- Fe5Co2 (Fmmm), biaxially strained by +0.8% in the (001) plane: PBEsol d_max from Fe to its first coordination shell 2.442 Å, strain component in the direction normal to (001) -0.578 %
- Cs2O (caesium oxide) (R-3m), uniaxial strain ε = -3% along [1-100]: HSE06@PBE calculated Eg 1.83 eV; vs expt.: unstrained Cs2O (R-3m): band gap = 2.0 eV
- Li3FeO3 (Pnma): r2SCAN largest local magnetic moment (spin contribution) 3.880 μB
- ZrPtSb2Br2 (Pm): PET-OMat-S (machine-learned potential) (remark: doubtful: it includes the strain energy of another functional's geometry) formation energy -0.57 eV/atom
- V (Im-3m): WC volume per atom 13.0 Å³/atom; vs expt.: volume = 13.72 Å³/atom (diffraction)
- CuGaSe2 (copper gallium selenide) (I4_1/amd): PBEsol density 6.797 g/cm³, mean nearest-neighbour distance 2.603 Å, a 5.205 Å, cell parameter along the c axis 10.50 Å, shortest interatomic distance involving Cu 2.603 Å; vs expt.: CuGaSe2 (chalcopyrite, I-42d): density = 5.56 g/cm³
- RbLaMnO3 (Imm2), under 2 GPa pressure: PBE volume per atom 15.7 Å³/atom
- MgAl (P2/m): PBEsol a 5.116 Å, cell parameter along the b axis 2.979 Å, cell parameter along the c axis 7.686 Å, density 2.209 g/cm³, mean nearest-neighbour distance 2.897 Å, lattice angle β of the conventional cell 99.21 degrees
- cubic cadmium(II) fluoride: HSE06 calculated Eg 5.21 eV; vs expt.: band gap = 8.0 eV (approximate value)
- rhombohedral BiFeO3 (R3c), +1% uniaxial strain along [0001]: PBEsol volume per atom 12.2 Å³/atom; vs expt.: unstrained BiFeO3 (R3c): volume = 12.48 Å³/atom (diffraction)
- LiCaGa (P-6m2): WC average DOS within approximately ±0.2 eV of the Fermi level 0.830 states/eV per atom
- Al2GaNAs2 (P3m1), at the lattice parameters of Al2GaNP2: PBE calculated Eg 0.00 eV
- TaTe4 (P4/mcc), -1.2% biaxial strain in the (001) plane: PBEsol volume per atom 27.9 Å³/atom; vs expt.: unstrained TaTe4 (P4cc): volume = 28.89 Å³/atom (diffraction)
- HfNiGeSi (Pm), +2.4% biaxial strain in the (001) plane: PBEsol (remark: doubtful) strain energy per atom 8.945 meV atom⁻¹
- ordered Hf0.25Zr0.75S2 (R-3m): MACE-MPA-0 (machine-learned potential) volume per atom 18.5 Å³/atom
- B19 WIr (Pmma), +1.12% shear strain between [001] and [010]: PBEsol calculated Eg 0.00 eV